[PBE0@PBE] RbLaF4 [R-3m], (0001) in-plane biaxial strain of +0.8% (remark: doubtful: the result may have an error that comes from the set-up or the analysis): theoretical lowest direct bandgap = 11.65 eV
[revPBE] TiSiO4 [Cmmm]: formation energy per atom = -2.53 eV atom⁻¹
[HSE06] R-phase BiFeO3: theoretical bandgap = 3.39 eV
[GFN1-xTB (tight binding)] WS2 [R3m], under 3 GPa pressure: cell volume per atom = 16.2 Å³ per atom [measured: WS2 (R3m) at ambient pressure: volume 17.74 Å³/atom (diffraction)]
[LDA] PbSnO3 [Amm2], (010) in-plane biaxial strain of +1.5%: frequency of the lowest Γ-point optical mode (negative values denote imaginary frequencies) = -76.40 cm-1
[PBE] In3Te2S [P-3m1]: formation energy per atom = -0.31 eV atom⁻¹
[PET-OMAD-S (machine-learned potential)] In2AsP [P-4m2], +1.2% biaxial strain in the (001) plane: cell volume per atom = 27.0 Å³ per atom
[PBEsol] MnFeCoPd [Pmm2], on the lattice of MnFeCoNi: mean NN distance = 2.338 Å, average Pd-site bond length (12 nearest neighbors) = 2.510 Å
[HSEsol] HfGeO4 [Cmmm], [001], [100] shear strain component = +1.8%: theoretical bandgap = 3.19 eV
[PBE] MnAuSi [Cm]: formation energy per atom = -0.02 eV atom⁻¹
[PBEsol] Sc3InAl2N6 [P3m1]: m_h* (harmonic average over directions) = 0.535 mₑ, G_VRH = 144.4 GPa, Young's modulus (Voigt–Reuss–Hill average) = 355.0 GPa, elastic tensor component C11 = 424.0 GPa, elastic tensor component C12 = 130.9 GPa
[r2SCAN] ZrS [P4/nmm], (001) in-plane biaxial strain of -2.25%: cell volume per atom = 17.7 Å³ per atom [measured: unstrained ZrS (P4/nmm): volume 19.88 Å³/atom (diffraction)]
[MEAM (force field)] CuZr [Pm-3m]: energy relative to the Cm phase = 34.73 meV/atom
[rigid-ion Morse (force field)] ZrO2 [Pnma]: cell volume per atom = 22.0 Å³ per atom [measured: ZrO2 (P21/c): volume 11.70 Å³/atom (diffraction)]
[HSE06@PBE] cubic K2TeCl6 [Fm-3m]: theoretical lowest direct bandgap = 3.510 eV
[PBE] Zr3V2MnB6 [Immm]: cell volume per atom = 11.9 Å³ per atom
[WC] ordered Sn0.75Si0.25 [P-4m2]: cell volume per atom = 30.9 Å³ per atom
[PBEsol] BiScSTe2, sheet, +3% biaxial strain in its plane (remark: doubtful): conduction band minimum below the vacuum level = 5.23 eV
[r2SCAN] V3W4N7 [P3m1], uniaxial strain ∥ [0001]: -1.6%: a-axis length = 2.825 Å, unit-cell edge length c = 19.09 Å, mass density = 12.41 g/cm^3, mean NN distance = 2.114 Å, smallest first-neighbour distance of vanadium = 2.068 Å, longest V bond length in the first coordination shell = 2.107 Å
[PBE+U] Sr4RuMnO8 [Cmmm]: formation energy per atom = -2.64 eV atom⁻¹
[r2SCAN+D3(BJ)] InB7P8 [Pmm2], at 3 GPa: a-axis length = 3.243 Å, unit-cell parameter b = 6.707 Å, unit-cell edge length c = 11.63 Å, mass density = 2.877 g/cm^3, mean NN distance = 1.867 Å, smallest first-neighbour distance of boron = 1.761 Å
[PBEsol] AgTa2S4, 2D sheet: DOS within ~0.2 eV of E_F = 0.335 states/eV per atom
[PBE] AuInS2, 2D sheet, at the lattice parameters of AuInSe2 (remark: without LO-TO splitting): highest phonon wavenumber at q = 0 (without LO–TO splitting) = 281 cm-1
[r2SCAN] MoB2 [P63/mmc] (remark: without LO-TO splitting): highest phonon wavenumber at q = 0 (without LO–TO splitting) = 768 cm-1
[RPBE] WMoN2 [P3m1]: DOS within ~0.2 eV of E_F = 0.655 states/eV per atom, Fermi-surface average of v_F = 3.139 10⁵ m/s
[PBEsol] Ta2NbRu3 [P4/mmm]: DOS within ~0.2 eV of E_F = 0.756 states/eV per atom
[PBEsol] InGa5Te5Se, 2D sheet (remark: doubtful): ionisation energy = 5.22 eV
[HSE06@PBE] Au2O3 [Fdd2], at 2 GPa: theoretical bandgap = 2.49 eV
[PBE+D3(BJ)] ordered W0.75Mo0.25Se2 [P-6m2], (0001) in-plane biaxial strain of -1%: m_h* (harmonic average over directions) = 0.951 mₑ, E(ε) − E(0) = 3.015 meV/atom, average in-plane stress (tensile positive) = -2.392 GPa
[rVV10] Pb4C3Ge [P3m1]: mass density = 8.518 g/cm^3, mean NN distance = 2.403 Å, a-axis length = 3.939 Å, unit-cell edge length c = 13.60 Å, average Pb-site bond length (first coordination sphere) = 2.378 Å
[PBE] γ-MoC [P-6m2], -1% uniaxial strain along [0001]: mean lateral strain ε_lat = 0.206 %
[PET-OMat-S (machine-learned potential)] FeNiB2 [Pmn2_1] (remark: doubtful: it relaxed to a cell whose proportions differ from the given one's by over 8%): formation energy per atom = -0.30 eV atom⁻¹